## CoPd (space group P-6m2), +2.4% uniaxial strain along [11-20]
RPBE results
net spin moment: 1.1 Bohr magnetons per atom
lab value: unstrained CoPd (phase not stated): saturation moment per atom = 1.16 μB

## IrCoAl2 (space group P4/mmm), +1.2% uniaxial strain along [001]
GGA-PBE results
net spin moment: 0.1 Bohr magnetons per atom

## CdFeO2 (space group Pmmm)
rSCAN results
net spin moment: 0.0 Bohr magnetons per atom

## La2FeAlO6 (space group P4/mmm)
LDA results
remark: doubtful
net spin moment: 0.2 Bohr magnetons per atom

## EuCO3 (space group R3m)
LAK results
net spin moment: 1.4 Bohr magnetons per atom

## Cr2OSCl2 (space group Pmm2)
rev-vdW-DF2 results
net spin moment: 1.0 Bohr magnetons per atom

## cubic perovskite strontium cobaltite (space group Pm-3m), +1% biaxial strain in the (001) plane, other dimensions held
GGA-PBEsol results
net spin moment: 0.5 Bohr magnetons per atom
lab value: unstrained SrCoO3 (cubic perovskite, Pm-3m): saturation moment per atom = 0.5 μB

## ZrVN2 (space group P4/mmm), +0.75% uniaxial strain along [110]
GGA-PBE results
net spin moment: 0.3 Bohr magnetons per atom

## Na2MnO3 (space group C2/m)
GGA-PBE results
remark: not the ground state
net spin moment: 0.5 Bohr magnetons per atom

## manganese (Mn) (space group Im-3m)
BLYP results
remark: not the ground state
net spin moment: 0.9 Bohr magnetons per atom

## WVS2Se2 (space group P3m1), -1% biaxial strain in the (0001) plane
vdW-DF-cx results
net spin moment: 0.1 Bohr magnetons per atom

## Hf2ZrV (space group Imm2), -1% biaxial strain in the (001) plane
GGA-PBE results
net spin moment: 0.4 Bohr magnetons per atom